When ordered Sr₀.₅Ca₀.₅RuO₃ [I-42m, No. 121] is calculated with GGA-PBE (remark: doubtful: it includes the strain energy of another functional's geometry), the ΔH_f is -1.77 eV atom⁻¹.

We ran PET-OMat-S (machine-learned potential) on wurtzite tin monocarbide [P6₃mc, No. 186] and found that its ΔH_f is 0.74 eV atom⁻¹.

We ran LDA on NbMoCr₂N₂ [P4mm, No. 99] (remark: doubtful: it includes the strain energy of another functional's geometry) and found that its ΔH_f is -0.91 eV atom⁻¹.

We ran LDA on ZrAs₂ (zirconium diarsenide) [Pnma, No. 62] (remark: doubtful: it includes the strain energy of another functional's geometry) and found that its ΔH_f is -0.94 eV atom⁻¹.

When Ba2SrTi3O9 [Cmmm] is calculated with rSCAN (remark: doubtful: it includes the strain energy of another functional's geometry), the ΔH_f is -3.45 eV atom⁻¹.

When CoNiB₂ [P2₁/m, No. 11] is calculated with GGA-PBEsol, the ΔH_f is -0.39 eV atom⁻¹.

When Cu2OSe [P-4m2] is calculated with MACE-MPA-0 (machine-learned potential), the ΔH_f is -0.34 eV atom⁻¹.

We ran GGA-PBEsol on HfZr₂N₃ [C2/m, No. 12] (remark: doubtful: it includes the strain energy of another functional's geometry) and found that its ΔH_f is -2.06 eV atom⁻¹.

We ran GGA-PBE on ordered InAs₀.₂₅Sb₀.₇₅ [P-43m, No. 215] (remark: doubtful: it includes the strain energy of another functional's geometry) and found that its ΔH_f is -0.13 eV atom⁻¹.

When SnGeSe4 [P2/m] is calculated with LDA (remark: doubtful: it includes the strain energy of another functional's geometry), the ΔH_f is -0.23 eV atom⁻¹.

When Cu₃Al₂InO₆ [C2/m, No. 12] is calculated with r²SCAN, the ΔH_f is -1.93 eV atom⁻¹.

When Zn₂CdSSe₂ [P1, No. 1] is calculated with r²SCAN, the ΔH_f is -0.83 eV atom⁻¹.

When ordered Hf₀.₅Zr₀.₅Si₀.₅Ge₀.₅O₄ [I-4m2, No. 119] is calculated with RPBE (remark: doubtful: it includes the strain energy of another functional's geometry), the ΔH_f is -2.66 eV atom⁻¹.

We ran r²SCAN on V2Mo8Ge3Si3 [C2] and found that its ΔH_f is -0.33 eV atom⁻¹.

We ran GGA-PBE on B2 HfCo [Pm-3m] and found that its ΔH_f is -0.40 eV atom⁻¹. Experimentally, it has a formation enthalpy of -85.6 kJ/mol (298 K, direct synthesis calorimetry).

We ran rev-vdW-DF2 on a freestanding sheet of γ-gallium monoselenide [R3m, No. 160] (1-layer slab) and found that its ΔH_f is -0.51 eV atom⁻¹.